First-principles data

BaIr2O6 (space group P-31m, No. 162)
functional: LDA
formation enthalpy: -1.6 eV atom⁻¹

Ba3SrCa2S6 (space group Cm, No. 8)
functional: r2SCAN
formation enthalpy: -2.4 eV atom⁻¹

Na3Sr3Zn3Bi2As (space group Imm2)
functional: optPBE-vdW
remark: doubtful: it includes the strain energy of another functional's geometry
mixing energy relative to NaSrZnBi and NaSrZnAs in the F-43m structure: -3.394 meV atom⁻¹

Bi2S3 (space group R-3c), +1.6% uniaxial strain along [0001]
functional: AM05
remark: without LO-TO splitting
maximum zone-center phonon frequency (no LO-TO splitting): 282 cm^-1

NbTa2C2 (space group R-3m, No. 166)
functional: HSE06
bulk modulus K: 290 GPa

AcCuTeO6 (space group P312), +1.2% shear strain between [11-20] and [0001]
functional: r2SCAN
remark: without LO-TO splitting
maximum zone-center phonon frequency (no LO-TO splitting): 709 cm^-1

1T-HfSe2 (space group P-3m1, No. 164), +1.5% biaxial strain in the (0001) plane, other dimensions held
functional: HSE06+D3(BJ)
calculated minimum direct band gap: 2.200 eV
experiment: unstrained HfSe2 (1T, P-3m1): smallest direct gap = 2.02 eV (reflectivity)

MgYAl4 (space group P-3m1, No. 164)
functional: PBEsol
room-temperature resistivity: 25 μΩ·cm

ZrNbAlC (space group P-6m2)
functional: TPSS
density of electronic states g(E) within roughly 0.2 eV on either side of the Fermi level: 0.384 states/eV per atom
ΔE relative to P63mc: 5.09 meV atom⁻¹

Ta2RuN (space group P-6m2)
functional: r2SCAN
average volume per atom: 14 Å3/atom

BaSnSSe (space group Pmm2, No. 25)
functional: HSE06
calculated minimum direct band gap: 0.775 eV

BaMoS4 (space group I41/a)
functional: PBEsol
average volume per atom: 27 Å3/atom

half-Heusler YNiSb, -2.4% biaxial strain in the (001) plane
functional: PBEsol
strain energy per atom: 18.75 meV atom⁻¹
mean in-plane stress σ_∥ (positive = tensile): -6.285 GPa

HfAsSb (space group P4/nmm, No. 129)
functional: PBEsol
lowest zone-centre optic mode frequency (negative when imaginary): 52.96 cm^-1

Hf4ZnC2P (space group P-6m2)
functional: HSE06
average volume per atom: 16 Å3/atom

Sr2WO5 (space group C2/c), -2.4% biaxial strain in the (001) plane
functional: r2SCAN
average volume per atom: 14 Å3/atom

SrAg2SiS4 (space group I222, No. 23)
functional: r2SCAN
directional harmonic mean hole mass ⟨1/m_h*⟩⁻¹: 0.426 m₀

TaNi2Cu (space group I4/mmm), on the lattice of HfNi2Cu
functional: r2SCAN-L
calculated band gap E_g: 0.0 eV

Mg2HgCd3S3Te3 (space group P31m)
functional: SevenNet-l3i5 (machine-learned potential)
polycrystalline transverse sound velocity: 1.690 km s⁻¹
Debye temperature from elastic wave velocities: 181.4 K

CuSbTe2 (space group Pnma, No. 62)
functional: r2SCAN
lowest zone-centre optic mode frequency (negative when imaginary): 21.39 cm^-1

chalcopyrite ZnSiN2, at 15 GPa
functional: HSE06
calculated band gap E_g: 4.6 eV

V2RhGa (space group P4/mmm)
functional: PBEsol
remark: without LO-TO splitting
maximum zone-center phonon frequency (no LO-TO splitting): 285 cm^-1

CsSnGaF6 (space group P1)
functional: CAM-B3LYP
shear modulus (VRH average): 10.12 GPa
isotropic Young's modulus in the Voigt–Reuss–Hill (VRH) scheme: 25.67 GPa
Poisson's ratio (Hill): 0.268
speed of sound (longitudinal, polycrystalline): 2.748 km s⁻¹
polycrystalline transverse sound velocity: 1.546 km s⁻¹
Debye temperature from elastic wave velocities: 192.0 K

NbCo3Al2 (space group P4/mmm, No. 123), at 20 GPa
functional: HSEsol
lowest zone-centre optic mode frequency (negative when imaginary): 160.3 cm^-1

CaZn2As2 (space group P-3m1, No. 164), -2% biaxial strain in the (0001) plane
functional: PBE0
calculated band gap E_g: 2.0 eV

Hf3C2N (space group P-3m1, No. 164)
functional: HSEsol+SOC
density of electronic states g(E) within roughly 0.2 eV on either side of the Fermi level: 0.125 states/eV per atom

ZrRhP (space group F-43m)
functional: PET-OMat-S+D3(BJ) (machine-learned potential)
speed of sound (longitudinal, polycrystalline): 5.886 km s⁻¹
polycrystalline transverse sound velocity: 2.888 km s⁻¹
Debye temperature from elastic wave velocities: 373.5 K

RbSi (space group P3m1, No. 156)
functional: LDA
density of electronic states g(E) within roughly 0.2 eV on either side of the Fermi level: 0.402 states/eV per atom

CaY3 (space group P-6m2)
functional: r2SCAN-L
density of electronic states g(E) within roughly 0.2 eV on either side of the Fermi level: 1.859 states/eV per atom
average v_F: 1.341 10⁵ m/s

Sc4Pt3 (space group R-3m, No. 166)
functional: r2SCAN+SOC
average volume per atom: 19 Å3/atom

Sn2ReMoS8 (space group P3m1, No. 156)
functional: r2SCAN+rVV10
remark: doubtful: differences from other cells or methods may come from unequal k-meshes, smearings or other settings
lowest zone-centre optic mode frequency (negative when imaginary): -41.53 cm^-1

Pb4CdSTe4 (space group R-3m, No. 166), -0.8% biaxial strain in the (0001) plane
functional: PBEsol
remark: without LO-TO splitting
maximum zone-center phonon frequency (no LO-TO splitting): 188 cm^-1